Within DFT-LDA, NbS2H (space group R3m) is found to have an atomic volume of 14.1 A^3/atom.

Within GGA-PBEsol, InGa2P2Sb (space group Imm2, No. 44) is found to have an atomic volume of 24.3 A^3/atom.

Nb6TeS (space group Pm-3, No. 200) (superlattice, 1/1 stacking) was studied in DFT-LDA, where its atomic volume equals 16.8 A^3/atom.

delafossite CuAlO2 (space group R-3m, No. 166) was studied in r²SCAN, where its atomic volume equals 9.9 A^3/atom. Measurements on CuAlO2 (R-3m) find a volume of 10.04 Å³/atom (diffraction).

Mg4NiPdAl2 (space group P-6m2) (1 + 1 superlattice) was studied in HSE, where its atomic volume equals 17.4 A^3/atom.

Within PET-OMat-S (machine-learned potential), TaMoVCrC2 (space group Pm) (2 + 2 superlattice) is found to have an atomic volume of 11.9 A^3/atom.

Mn2Co4AlGe (space group P4/mmm, No. 123) (superlattice, 1/1 stacking) was studied in WC, where its atomic volume equals 11.3 A^3/atom.

BaScN3 (space group Pm-3m, No. 221) was studied in r2SCAN+SOC, where its atomic volume equals 15.7 A^3/atom.